Task: estimate the DFT (PBEsol) result for a neutral Lu-site vacancy (V_Lu) in yttrium lutetium scandium oxide YLuSc2O6 (space group R3, No. 146) (40-atom cell, from the pure elements).
Answer: formation energy 13.37 eV

Task: estimate the HSE12 result for a Zn atom occupying an Al lattice site (Zn_Al) in intermetallic Ir7Al (space group Fm-3m, No. 225) (1 in 4) (remark: doubtful).
Answer: DOS near EF (about ±0.4 eV) 0.451 states/eV per atom

Task: estimate the DFT (PBEsol) result for a neutral Sn-site vacancy (V_Sn) (site 2 of 3) in Sn3Ge8C3 (space group Cm, No. 8) (42-atom cell).
Answer: average nearest-neighbor outward relaxation at the defect site 0.361 Å and maximum change in position of a host atom 3.056 Å

Task: estimate the hybrid DFT (HSE06) result for S substituting for O (site 4 of 4) in monoclinic LaTaO4 (space group P21/c) (1 in 16).
Answer: substitution energy E_sub 3.49 eV

Task: estimate the r²SCAN+rVV10 result for Bi substituting for Sn in cotunnite-type SnCl2 (space group Pnma) (25% Bi).
Answer: theoretical largest gap near EF 2.032 eV and theoretical energy gap between occupied and unoccupied states 0.000 eV
Experimentally, undoped SnCl2 (Pnma) has a band gap of 3.9 eV.

Task: estimate the SevenNet-0 (machine-learned potential) result for As substituting for Se (site 1 of 2) in CdSe (space group Pmmn) (1 in 12).
Answer: substitution energy E_sub 1.08 eV

Task: estimate the HISS result for TaAt4 (space group C2/m).
Answer: theoretical largest gap near EF 0.917 eV and theoretical energy gap between occupied and unoccupied states 0.917 eV

Q: What does r²SCAN+D3(BJ) give for a 2D sheet of SbTeBr (space group P3m1, No. 156) (2 layers) (remark: doubtful)?
A: The harmonic average of the effective mass of holes over crystal directions is 0.878 mₑ.

Q: What does BEEF-vdW give for a neutral Ga-on-Ag antisite in SrAg2GaSn (space group I4mm) (25-atom cell)?
A: The DOS near EF (about ±0.4 eV) is 0.395 states/eV per atom.

Task: estimate the r²SCAN+rVV10 result for cubic cesium silver iron chloride (remark: not the ground state).
Answer: theoretical largest gap near EF 0.620 eV and theoretical energy gap between occupied and unoccupied states 0.620 eV
In experiments on Cs2AgFeCl6 (Fm-3m), the band gap is 1.55 eV.

Task: estimate the DFT (PBEsol) result for the magnesium nickel telluride MgNi2Te3 (space group P6322, No. 182).
Answer: volumetric mass density 7.206 g/cm3, mean distance to the closest neighbouring atom 2.687 Å, lattice parameter a 7.110 Å, c-axis length 5.522 Å, avg. distance from Mg to its 6 NNs 2.781 Å and avg. distance from Ni to its 6 NNs 2.716 Å

Task: estimate the PET-OMAD-S (machine-learned potential) result for a neutral Si vacancy (site 2 of 4) in ZrMoSi4C6 (space group Pmm2) (48-atom cell, from the pure elements).
Answer: formation energy 5.76 eV

Task: estimate the MACE-MPA-0 (machine-learned potential) result for a neutral As-on-P antisite defect (As_P) (site 4 of 4) in Nb8AsP7 (space group Cmm2, No. 35) (32-atom cell, from the pure elements).
Answer: formation energy 0.65 eV

Task: estimate the optB88-vdW result for the tin platinum selenide SnPt2Se6 (space group P-31m, No. 162) (remark: doubtful).
Answer: me* 0.54 mₑ

Q: What does HISS give for intermetallic SrAgZn2In(100) (space group Imm2, No. 44) (8.7 Å film)?
A: The E_vac − EF is 3.40 eV.

Q: What does LDA+U give for a sheet of Ca2MnBr6 (space group C2/m) (2 layers)?
A: The magnetization M is 0.56 μB/atom.

Task: estimate the AM05 result for a Co atom occupying a Cu lattice site (Co_Cu) (next to 8 Al and 2 Ru) in intermetallic RuIrCu2Al8 (space group P422, No. 89) (1 in 8).
Answer: DOS near EF (about ±0.4 eV) 0.445 states/eV per atom

Q: What does hybrid DFT (HSE06) give for the (100) surface of Pb4Se3Te (space group Imm2) (6.2 Å film)?
A: The E_vac − E_CBM is 3.08 eV.

Q: What does DFT (r2SCAN) give for neutral C at an interstitial site (C_i) in BaSbAs2 (space group C2/m, No. 12) (32-atom cell)?
A: The maximum change in position of a host atom is 0.980 Å.

Q: What does r²SCAN+rVV10+SOC give for an Au atom occupying a Pd lattice site (Au_Pd) (12-fold site) in palladium tin phosphide Pd7SnP2 (space group Fmmm, No. 69) (1 in 21)?
A: The DOS near EF (about ±0.4 eV) is 0.430 states/eV per atom.

Q: What does PET-OMat-S (machine-learned potential) give for intermetallic MnFe3PtPd (space group Pmm2, No. 25)?
A: The formation energy per atom is -0.05 eV atom⁻¹.

Q: What does hybrid DFT (HSE06) give for intermetallic Fe4Pt2Pd3(100) (space group C2/m, No. 12) (4.0 Å film)?
A: The theoretical energy band gap is 0.00 eV.

Task: estimate the BLYP result for a neutral Ga interstitial in GaAl2P2As (space group Cm) (36-atom cell, from the pure elements) (remark: doubtful: it includes the strain energy of another functional's geometry).
Answer: formation energy 4.44 eV

Q: What does DFT (r2SCAN) give for a neutral B-on-As antisite (site 2 of 6) in GaBAs2 (space group P3m1) (48-atom cell)?
A: The average nearest-neighbor outward relaxation at the defect site is -0.330 Å and the maximum change in position of a host atom is 0.445 Å.